Calculated properties

| compound | symmetry | system | method | computed electronic band gap [eV] | experiment |
|---|---|---|---|---|---|
| As1 B2 Sb1 | P-4m2, tetragonal | - | DD-r2SCANH | 1.13 | - |
| Au2 Cd3 Y3 | P-62m, hexagonal | - | DFT-HSE06 | 0.00 | - |
| CrB3 | R-3m | on the lattice of WB3 | DFT-HSE06 | 0.00 | - |
| C1 Cr4 Cu2 N1 | Pmm2, orthorhombic | uniaxially strained by +1.5% along [001] | DFT-HSE06 | 0.00 | - |
| Ni4 Sb1 Zr1 | F-43m, cubic | (001)-plane biaxial strain: +2.4%, cell clamped out of plane | HSE03 | 0.00 | - |
| Cl6 Cs2 Cu1 Ni1 | P-3m1, trigonal | - | DFT-r2SCAN | 0.00 | - |
| Cr1 Cu5 | Cmmm, orthorhombic | same cell size and shape as CrNi5 | DFT-PBEsol | 0.00 | - |
| Co2 Mn1 Pt9 | P4/mmm, tetragonal | - | HSE03 | 0.00 | - |
| C1 Cr1 Mo1 Si2 Y2 | Cm, monoclinic | - | HSE12+SOC | 0.00 | - |
| Co4 Ga3 Mn1 | Pmmm, orthorhombic | - | DFT-PBEsol | 0.00 | - |
| Nb2 Pd1 | Fmmm, orthorhombic | - | DFT-HSE06 | 0.00 | - |
| Cl1 Na1 | - | - | DFT-PBEsol | 4.99 | band gap = 9.0 eV (approximate value) |
| PtCd15 | P-6m2 | - | DFT-HSE06 | 0.00 | - |
| Fe1 O6 Sr2 Ta1 | Fm-3m, cubic | - | DFT-r2SCAN | 1.01 | Fe1 O6 Sr2 Ta1 (alloy, Pnma): band gap = 2.08 eV (nanostructure, diffuse reflectance) |
| NbCoCu4 | F-43m | +3% biaxial strain in the (001) plane | HSEsol | 0.00 | - |
| Cs4Tl4Te4SeS | P-1 | - | DFT-HSE06 | 0.00 | - |